According to GGA-PBEsol, LaAmI6 (P-3) (2 + 2 superlattice) has a calculated density of 6.394 g/cm3, a ⟨dNN⟩ of 3.206 Å, a unit-cell edge length a of 8.720 Å, a c-axis lattice parameter of 9.018 Å, an average distance d_avg from Am to the 9 nearest atoms of 3.287 Å and an average distance d_avg from La to the 9 nearest atoms of 3.324 Å.

Measurements on SnS2 (P-3m1) find a formation enthalpy of -153.6 kJ/mol (298 K). At the GGA-PBEsol level, tetragonal tin disulfide (I-42d) shows an E_f of -0.32 eV atom⁻¹.

At the optB86b-vdW level, tetragonal Al1 Os4 (I4/m) shows a DOS near EF (about ±0.4 eV) of 0.960 states/eV per atom.

At the r²SCAN level, rhombohedral Cu1 Ga2 Hf4 Zn1 (R-3m) shows an E_f of -0.30 eV atom⁻¹.

At the HSE level, trigonal Ag1 Au1 In4 (P-3m1) (2 + 2 superlattice) shows a theoretical energy gap of 0.00 eV.

At the GGA-PBEsol level, V3Mo3Sn2 (R-3) (2 + 2 superlattice) shows a DOS near EF (about ±0.4 eV) of 0.590 states/eV per atom, a GH of 98.62 GPa, a polycrystalline Young's modulus (Hill) of 255.6 GPa, a ν_VRH of 0.296, a polycrystalline longitudinal sound velocity of 6.105 km s⁻¹ and a shear sound speed (polycrystalline) of 3.287 km s⁻¹.

According to r²SCAN, monoclinic As1 Ga2 In2 P2 Sb1 (C2) (1 + 1 superlattice) has an orientationally averaged effective hole mass (harmonic average) of 0.114 m₀.

At the rMS-RPBEl level, orthorhombic Ag2 Cu1 Mg1 Sc4 (Amm2) (1 + 1 superlattice) (remark: doubtful: it includes the strain energy of another functional's geometry) shows an E_f of -0.22 eV atom⁻¹.

At the PET-OMat-S (machine-learned potential) level, tetragonal Ce1 S4 Zr1 (P4/mmm) (1 + 1 superlattice) shows a GH of 17.18 GPa, a polycrystalline Young's modulus (Hill) of 48.40 GPa and a ν_VRH of 0.408.

According to r²SCAN, orthorhombic Ge2 Lu1 Y1 (Pbcm) (2 + 2 superlattice) has an E_f of -0.94 eV atom⁻¹.

According to v2-sregTM, tetragonal Ga4 La1 Pt4 Y1 (P4/nmm) (2 + 2 superlattice) has a DOS near EF (about ±0.4 eV) of 0.573 states/eV per atom.

According to MS1, a sheet of SiS2 (two layers, parallel, S over a deeper S) has a valence band maximum below the vacuum level of 6.70 eV.

At the r²SCAN level, BaLi2O2 (I41/amd) shows an electron effective mass of 0.45 m₀.

According to DFT-LDA, Al2NbVO8 (Pmma) (2 + 2 superlattice) (remark: doubtful: it includes the strain energy of another functional's geometry) has an E_f of -2.92 eV atom⁻¹.

At the GGA-PBEsol level, D019 Ti3Sn (P63/mmc) shows a theoretical energy gap of 0.00 eV.

At the GGA-PBEsol level, tetragonal Fe4 Mn2 Si1 Sn1 (P4/nmm) (2 + 2 superlattice) shows a DOS near EF (about ±0.4 eV) of 0.893 states/eV per atom, a max. atomic spin moment ms of 2.605 μ_B, a MAE (positive for easy axis) of 0.007 meV/atom, a magnetocrystalline anisotropy energy per unit volume (positive values favor an easy axis) of 0.097 MJ/m³ and an orbital part of the moment on the most strongly magnetic element of 0.016 μ_B.

According to DFT-LDA, tetragonal Al1 Mn1 V2 (P42/mmc) (remark: doubtful: it includes the strain energy of another functional's geometry) has an E_f of -0.22 eV atom⁻¹.

According to r²SCAN+rVV10, triclinic Bi2 Se3 Sn2 Te3 (P-1) (2 + 2 superlattice) has an average distance d_avg from Se to the 6 nearest atoms of 3.237 Å.

According to GGA-PBEsol, tetragonal Au2 Mg1 Ta1 (P4/mmm) has a DOS near EF (about ±0.4 eV) of 0.539 states/eV per atom, a GH of 52.64 GPa, a polycrystalline Young's modulus (Hill) of 140.2 GPa, a C11 of 191.1 GPa, a C12 of 104.4 GPa and a C13 of 123.8 GPa.

At the PBEsol+DMFT level, tetragonal Ru1 Ta4 W1 (P4/mmm) shows a theoretical energy gap of 0.00 eV.

When Mo3Ge (Pm-3n) is measured, the formation enthalpy is -21 kJ/mol. At the RPA@r²SCAN level, A15 Mo3Ge shows an E_f of -0.17 eV atom⁻¹.

According to PET-OMat-S (machine-learned potential), tetragonal Co6 Nb1 Ta1 (P4/mmm) (1 + 1 superlattice) has an average volume per atom of 12.1 Å^3/atom.

According to MACE-MPA-0 (machine-learned potential), monoclinic Al1 Re2 V2 W1 (Pm) (2 + 2 superlattice) has a bulk modulus B of 251 GPa.

At the GGA-PBEsol level, monoclinic Ge1 Si1 Y2 (C2/m) (2 + 2 superlattice) shows a DOS near EF (about ±0.4 eV) of 0.516 states/eV per atom.

According to DFT-LDA, monoclinic Cr1 Fe1 Ir2 (P2/m) (2 + 2 superlattice) has a DOS near EF (about ±0.4 eV) of 1.047 states/eV per atom, a spin polarization near the Fermi level of 5.35 % and a max. atomic spin moment ms of 0.423 μ_B.

According to HSE, monoclinic Cd1 Hg2 S4 Zn1 (Pm) (2 + 2 superlattice) has a theoretical energy gap of 1.35 eV.

According to rev-vdW-DF2, an ultrathin sheet of zinc metastannate (two layers, parallel, O over O) has an interlayer binding energy Eb of the two sheets of 0.165 J/m².

At the evGW0@PBEsol level, orthorhombic O2 Pb1 Sn1 (Pma2) (1 + 1 superlattice) shows a theoretical energy gap of 2.08 eV.

Experiment gives InN (P63mc) a volume of 15.39 Å³/atom (diffraction). According to rev-vdW-DF2, rock-salt indium nitride (Fm-3m) has an average volume per atom of 13.1 Å^3/atom.

At the HSE level, cubic Pb1 Sn1 Ti6 (Pm-3) (1 + 1 superlattice) shows an average volume per atom of 18.0 Å^3/atom.

According to r²SCAN, V4MnCrAl2 (Pmmm) (2 + 2 superlattice) has a calculated density of 5.910 g/cm3, a ⟨dNN⟩ of 2.380 Å, a unit-cell edge length a of 4.647 Å, a unit-cell edge length b of 4.656 Å, a c-axis lattice parameter of 9.470 Å and an average distance d_avg from Mn to the 14 nearest atoms of 2.711 Å.

According to SCAN+rVV10, hexagonal Cu3 In1 (P63/mmc) has a DOS near EF (about ±0.4 eV) of 0.299 states/eV per atom.